First-principles data

According to DFT (PBE), Li2TaIr4Al in P4/mmm has a net magnetization of 0.00 μB/atom. At the DFT (PBE) level, Ho3W2B10 in P2/m (remark: 4f moments left out) shows a net magnetization of 0.00 μB/atom. At the r2SCAN meta-GGA level, rubidium hexafluoroplumbate (Rb2PbF6) in P-3m1 shows a net magnetization of 0.00 μB/atom. At the DFT (PBE) level, Zr2GeTe2 in R-3m shows a net magnetization of 0.00 μB/atom. According to r2SCAN+U, Zn2VO4 in Imma has a net magnetization of 0.00 μB/atom. According to r2SCAN meta-GGA, UTa2C3 in P-3m1 (remark: the magnetic order is undecided) has a net magnetization of 0.00 μB/atom. According to r2SCAN+rVV10, aluminium titanate (Al2TiO5) in P-1 has a net magnetization of 0.00 μB/atom. At the r2SCAN+rVV10 level, HeAlF3 in Fd-3m shows a net magnetization of 0.00 μB/atom. According to vdW-DF3-opt2, Na3AlAs2 in Ibam has a net magnetization of 0.00 μB/atom. At the r2SCAN+rVV10 level, AuInTe2 in P42/mbc shows a net magnetization of 0.00 μB/atom. According to r2SCAN+rVV10, CaThI4 in P3m1 has a net magnetization of 0.00 μB/atom. According to r2SCAN meta-GGA, La2CrTcO8 in P-1 has a net magnetization of 0.00 μB/atom. At the r2SCAN meta-GGA level, Cu2MnSiTe4 in I-42m shows a net magnetization of 0.00 μB/atom. According to r2SCAN+U, CsCoCrF6 in Imma has a net magnetization of 0.00 μB/atom. According to r2SCAN+D4, C4H2O2SCl2 in C2/c has a net magnetization of 0.00 μB/atom. According to DFT (PBE), LiBaNbS4 in I-4 has a net magnetization of 0.00 μB/atom. At the DFT (PBE) level, SrP2N4 in P6322 shows a net magnetization of 0.00 μB/atom. At the r2SCAN+rVV10 level, GeAs2Te4 in R-3m shows a net magnetization of 0.00 μB/atom. At the r2SCAN meta-GGA level, TcBe2 in P63/mmc shows a net magnetization of 0.00 μB/atom. At the r2SCAN meta-GGA level, YNi2Be3 in P6/mmm shows a net magnetization of 0.00 μB/atom. According to r2SCAN+rVV10, RbRu2O5(OH) in Imm2 has a net magnetization of 0.00 μB/atom. According to r2SCAN meta-GGA, TbAu3Cd3 in Fmm2 (remark: 4f moments left out) has a net magnetization of 0.00 μB/atom. According to r2SCAN+rVV10, Ru2TiSb in I4/mmm (remark: the magnetic order is undecided) has a net magnetization of 0.24 μB/atom. According to HSE06 hybrid DFT, Cu3BS3 in P63 has a net magnetization of 0.00 μB/atom. According to DFT (PBE), half-Heusler MgNiSb in F-43m has a net magnetization of 0.00 μB/atom. At the r2SCAN+U+rVV10 level, WI2Cl2 in C2/m shows a net magnetization of 0.40 μB/atom. According to r2SCAN+rVV10, PbHgF4 in P4/mmm has a net magnetization of 0.00 μB/atom. According to r2SCAN meta-GGA, UHf2ZrN4 in P-3m1 has a net magnetization of 0.27 μB/atom. According to HSEsol, SrCu2P4 in I4/mmm has a net magnetization of 0.00 μB/atom. At the r2SCAN+U level, Sr3Co2O6 in C2/c shows a net magnetization of 0.00 μB/atom. Experiment gives Sr3Co2O6 (R-3c) a saturation moment per atom of 0.4091 μB (powder, in a saturating field, SQUID magnetometry). According to r2SCAN+U, SrNiF6 in R-3m has a net magnetization of 0.00 μB/atom. According to r2SCAN meta-GGA, LiCu2AsSe4 in I-4 has a net magnetization of 0.00 μB/atom.